Calculated properties

Formula & Symmetry & Theory & Remark & Formation energy [eV/atom] & observed \\
\hline
hexagonal rhenium diboride & P6$_{3}$/mmc, hexagonal & MS2 & - & -0.34 & - \\
hexagonal Lu$_{5}$Si$_{3}$ & P6$_{3}$/mcm, hexagonal & LAK & - & -0.69 & - \\
orthorhombic CsOH (caesium hydroxide) & Cmc2$_{1}$, orthorhombic & RPBE & - & -1.18 & CsOH (Cmcm): formation enthalpy = -97.2 kcal/mol (298 K) \\
Ni3Ti-type Pd$_{3}$Hf & - & HSE06, corrected for spin-orbit coupling & - & -1.00 & formation enthalpy = -354 kJ/mol \\
beta-K2SO4-type thallous selenate & - & PBE0 & it relaxed far from the starting structure & -0.83 & formation enthalpy = -151 kcal/mol, or -0.935 eV/atom (298 K) \\
braunite Mn$_{7}$SiO$_{12}$ & - & DFT (PBEsol) & - & -1.79 & formation enthalpy = -4261 kJ/mol, or -2.208 eV/atom (braunite, powder, 298.15 K, phase equilibrium with third-law analysis) \\
Ba$_3$ThSe$_7$ & Imm2 & vdW-DF3-opt2 & - & -1.69 & - \\
orthorhombic Eu$_{3}$Sb$_{4}$S$_{9}$ & Pnma, orthorhombic & r²SCAN+rVV10, corrected for spin-orbit coupling & - & -1.15 & - \\